DFT results

Task: estimate the DFT (r2SCAN) result for Rb2PdO2 (Immm).
Answer: volume 18.0 Å³/atom

Q: What does DFT (r2SCAN) give for Ti3IrN (Pm-3m)?
A: The volume is 13.5 Å³/atom.

Q: What does DFT-PBEsol give for In7GaP2As6 (Pmm2) (+2% biaxial strain in the (001) plane)?
A: The volume is 27.3 Å³/atom.

Task: estimate the DFT (LDA) result for LiAlSe2 (Fdd2).
Answer: volume 22.2 Å³/atom

Task: estimate the DFT (r2SCAN) result for Sn2Pb3Se2Te3 (Imm2).
Answer: volume 31.8 Å³/atom

Q: What does DFT (r2SCAN) give for MgZnPb (P6_3/mmc)?
A: The volume is 22.1 Å³/atom.

Task: estimate the SevenNet-l3i5 (machine-learned potential) result for ordered Mg0.5Cd0.5CoNiIn (P-4m2) (pressure: 4 GPa).
Answer: volume 14.6 Å³/atom

Task: estimate the DFT (r2SCAN) result for Ta2MoSi2 (P4/mbm).
Answer: volume 15.2 Å³/atom

Task: estimate the PBEsol+D3(BJ) result for C7H3F2Sb (P2_1/m).
Answer: volume 12.4 Å³/atom

Task: estimate the DFT-PBEsol result for ordered MgS0.25Se0.5Te0.25 (Pmm2) (pressure: 2 GPa).
Answer: volume 25.7 Å³/atom

Task: estimate the hybrid DFT (HSE06) result for InSe2 (P1).
Answer: volume 30.5 Å³/atom

Q: What does HSE12s+SOC give for Hf3MoCo2Ge3 (Amm2)?
A: The volume is 16.2 Å³/atom.

Q: What does DFT (r2SCAN) give for Fr2PtH4 (I4/mmm)?
A: The volume is 25.5 Å³/atom.

Q: What does rSCAN give for CrB-type NbB (under biaxial strain of +1.5% in the (001) plane)?
A: The volume is 11.6 Å³/atom.
When unstrained NbB (Cmcm) is measured, the volume is 11.39 Å³/atom (diffraction).

Task: estimate the r2SCAN+D3(BJ)-ATM result for thiourea (CH4N2S) phase VI (Pnma) (at 1 GPa).
Answer: volume 9.8 Å³/atom

Q: What does DFT (r2SCAN) give for Sc3AlSe3S3 (R3)?
A: The volume is 21.8 Å³/atom.

Task: estimate the PET-OMat-S (machine-learned potential) result for Y2O2Te (I4/mmm) (-1% biaxial strain in the (110) plane).
Answer: volume 19.1 Å³/atom

Task: estimate the MACE-MPA-0 (machine-learned potential) result for Y4AuZn (P4/mmm) (under biaxial strain of -1.2% in the (001) plane).
Answer: volume 26.6 Å³/atom

Task: estimate the r2SCAN+D3(BJ) result for C4H5N3O2 (P1) (pressure: 2 GPa).
Answer: volume 8.4 Å³/atom
In the lab, C4H5N3O2 (P1) at ambient pressure shows a volume of 9.69 Å³/atom (105 K, diffraction).

Task: estimate the PET-OMat-S (machine-learned potential) result for Cr4Co2CAs (P-3m1).
Answer: volume 11.3 Å³/atom

Q: What does HSE06+D3 give for HgCl2 (Pnma) (under biaxial strain of +1.5% in the (100) plane)?
A: The volume is 30.0 Å³/atom.
In the lab, unstrained HgCl2 (Pnma) shows a volume of 27.37 Å³/atom (diffraction).

Task: estimate the DFT (r2SCAN) result for Pb2ScO3F (P4/nmm).
Answer: volume 15.6 Å³/atom

Q: What does HSE06+D3 give for Si2HCl5 (P21/c)?
A: The volume is 28.6 Å³/atom.

Q: What does DFT-PBEsol give for NaLi2Rh3Te6 (R-3)?
A: The volume is 22.6 Å³/atom.